Calculated properties

## PdNiTe₂Se₂ [P2/m]
GGA-PBEsol results
ΔEf: -0.31 eV atom⁻¹

## VTaGe₂ [R-3m]
optB88-vdW results
remark: doubtful: it includes the strain energy of another functional's geometry
ΔEf: 0.10 eV atom⁻¹

## Hf₂GeO₆ [P-3m1]
GGA-PBEsol results
ΔEf: -2.67 eV atom⁻¹

## TaNbFe₄In₂ [R-3m]
GGA-PBE results
remark: doubtful
ΔEf: 0.00 eV atom⁻¹

## Hf₂Zr₃S₁₀ [I4/mmm]
GGA-PBE results
ΔEf: -1.25 eV atom⁻¹

## TiWTe₈ [P422]
GGA-PBEsol results
remark: doubtful: it includes the strain energy of another functional's geometry
ΔEf: -0.21 eV atom⁻¹

## Ti₆IrAg [Pm-3]
MACE-MPA-0 (machine-learned potential) results
ΔEf: -0.26 eV atom⁻¹

## NbW₂GeSi₅ [Cm]
r²SCAN results
ΔEf: -0.29 eV atom⁻¹

## carborundum [P3m1]
GGA-PBE results
ΔEf: -0.04 eV atom⁻¹
expt.: SiC (3C, F-43m): formation enthalpy = -62.7 kJ/mol (298 K)

## LaGa2BO6 [R32]
GGA-PBE results
ΔEf: -2.02 eV atom⁻¹

## Pt2Ge [Pnma]
LDA results
ΔEf: -0.33 eV atom⁻¹

## HfWVC₃ [P-3m1], P-3m1-ordered, unlike-pair fraction 33%
RPBE results
remark: doubtful: it includes the strain energy of another functional's geometry
ΔEf: -0.41 eV atom⁻¹

## In₄Ga₂P₃Sb₃ [P3m1]
GGA-PBEsol results
ΔEf: -0.13 eV atom⁻¹

## BiP₃Se₂Te₄ [Imm2]
PET-OMAD-S (machine-learned potential) results
ΔEf: 0.10 eV atom⁻¹

## SnGe3Se3Te [P4/mmm]
GGA-PBEsol results
ΔEf: -0.20 eV atom⁻¹

## Fe₂PtNi [I4/mmm]
GGA-PBEsol results
ΔEf: -0.16 eV atom⁻¹

## Hg₅S₃Se₂ [I-4m2]
PET-OMAD-S (machine-learned potential) results
ΔEf: -0.19 eV atom⁻¹

## cubic calcium zirconium trioxide [Pm-3m], initialized in Pm-3m symmetry
r²SCAN results
remark: doubtful: it includes the strain energy of another functional's geometry
ΔEf: -3.45 eV atom⁻¹
expt.: CaZrO3 (Pnma): formation enthalpy = -1776 kJ/mol (powder, 298.15 K, hydrofluoric acid solution calorimetry)

## SnSTe [P-6m2]
GGA-PBE results
remark: doubtful: it includes the strain energy of another functional's geometry
ΔEf: 0.03 eV atom⁻¹

## ZrVC₂ [P4/mmm]
PET-OMAD-S (machine-learned potential) results
ΔEf: -0.55 eV atom⁻¹

## MgZn4O5 [P3m1], P3m1 order with 20% unlike pairs
GGA-PBEsol results
ΔEf: -1.73 eV atom⁻¹

## Ga2Se2Te [R-3m]
PBE+D3(BJ) results
ΔEf: -0.35 eV atom⁻¹

## RbVCrO₆ [Imma]
r²SCAN results
remark: doubtful: it includes the strain energy of another functional's geometry
ΔEf: -1.99 eV atom⁻¹

## CuH4CoO4 [P-1]
r2SCAN+rVV10 results
remark: doubtful: it includes the strain energy of another functional's geometry
ΔEf: -0.98 eV atom⁻¹